Computed values

## LuZrFeGe2 (space group C2/m), in the ScZrFeGe2 lattice
r2SCAN results
mean nearest-neighbour (NN) spacing: 2.492 Å
average of the 10 shortest interatomic distances from the Lu site: 2.882 Å

## Mg2SnO4 (magnesium orthostannate) (space group Cmc21)
rigid-ion Morse (force field) results
cell volume per atom: 11 Å³ per atom

## CuTaF6 (space group P42/mcm)
PET-MAD-S 1.6 (machine-learned potential) results
cell volume per atom: 13 Å³ per atom

## Zr3Mn2Pd (space group P4/mmm)
MACE-MPA-0 (machine-learned potential) results
min. optical phonon freq. at Γ (imag. as negative): 60.06 1/cm

## Fe3Ir (space group P4/mmm)
r2SCAN results
bulk modulus B0: 218 GPa

## Ca2AgGe2 (space group C2/m)
r2SCAN results
average DOS within approximately ±0.2 eV of the Fermi level: 0.306 states/eV per atom

## C4H12Br4FeP (space group F-43m), +1% biaxial strain parallel to (001)
r2SCAN+D3(BJ) results
remark: without LO-TO splitting
highest optical phonon frequency at Γ: 3135 1/cm

## C4H2N4S4 (space group C2/c), pressurized to 3 GPa
PET-OMat-S+D3(BJ) (machine-learned potential) results
cell volume per atom: 12 Å³ per atom
expt.: C4H2N4S4 (C2/c) at ambient pressure: volume 15.05 Å³/atom (291 K, diffraction)

## Li2CuAsS4 (space group Pc)
PET-MAD-S 1.6 (machine-learned potential) results
formation enthalpy: -0.8 eV/atom

## ZrTaAg8 (space group C2/m)
PET-MAD-S 1.6 (machine-learned potential) results
Hill shear modulus: 38.22 GPa
Hill-averaged Young's modulus: 104.1 GPa
ν (Hill average): 0.362
longitudinal acoustic velocity (polycrystalline average): 4.073 km/s
transverse elastic wave velocity in the polycrystal: 1.894 km/s
θD from elastic constants: 243.7 K

## wolframite-type gallium orthotantalate (space group P2/c), +1% biaxial strain parallel to (010)
HSE06 results
calculated direct gap Eg,dir: 5.342 eV
E_strained − E_unstrained: 2.544 meV atom⁻¹
mean in-plane stress σ∥ (positive = tensile): 3.827 GPa

## Mo3S4 (space group R-3), shear strain of +4.5% between the [11-20] and [0001] directions
r2SCAN results
E_strained − E_unstrained: 4.457 meV atom⁻¹
stress in shear: 1.697 GPa

## In2Al2STe3 (space group P3m1)
LDA results
electron band mass: 0.15 m0

## orthorhombic Ti3Sn
HSE06 results
average DOS within approximately ±0.2 eV of the Fermi level: 0.613 states/eV per atom

## Hf6ZnBi2 (space group P-62m)
TM results
average DOS within approximately ±0.2 eV of the Fermi level: 0.431 states/eV per atom

## Ti2Ir2Co2ZnGa (space group P-4m2)
r2SCAN results
average DOS within approximately ±0.2 eV of the Fermi level: 0.335 states/eV per atom
spin polarisation of the electronic states near the Fermi level: 62.30 %
Hill shear modulus: 72.90 GPa
Hill-averaged Young's modulus: 195.1 GPa
second-order elastic constant C11: 336.2 GPa
second-order elastic constant C12: 90.78 GPa

## C3H12AlN (space group R3m), in the C3H12GaN lattice
HSE06+D3(BJ) results
calculated direct gap Eg,dir: 6.771 eV
harmonic mean of the directional hole effective masses: 3.324 m0

## InGa6N7 (space group R3m), -1.5% uniaxial strain along [1-100]
PBEsol results
harmonic mean of the directional hole effective masses: 0.504 m0
E_strained − E_unstrained: 2.159 meV atom⁻¹
uniaxial stress (tension positive): -3.709 GPa

## SiSe (silicon monoselenide) (space group Cmc21)
HSE06 results
remark: doubtful: it includes the strain energy of another functional's geometry
formation enthalpy: -0.3 eV/atom

## Li2MgCdP2 (space group P-4m2)
MACE-MPA-0+D3(BJ) (machine-learned potential) results
formation enthalpy: -0.6 eV/atom

## InCrO2 (space group C2/m)
MS-B86bl results
net magnetization: 0.0 μ_B/atom

## Sr3Al2Cd4 (space group C2/m)
PBEsol results
bulk modulus B0: 38 GPa

## LaCu2BiO2Se2 (space group Cmm2), in the LaCu2BiO2Te2 lattice
r2SCAN results
calculated direct gap Eg,dir: 0.571 eV

## Cs2YScSe4 (space group P-3m1), under biaxial strain of +3.6% in the (11-20) plane, other dimensions fixed
BEEF-vdW results
E_strained − E_unstrained: 19.51 meV atom⁻¹
mean in-plane stress σ∥ (positive = tensile): 2.548 GPa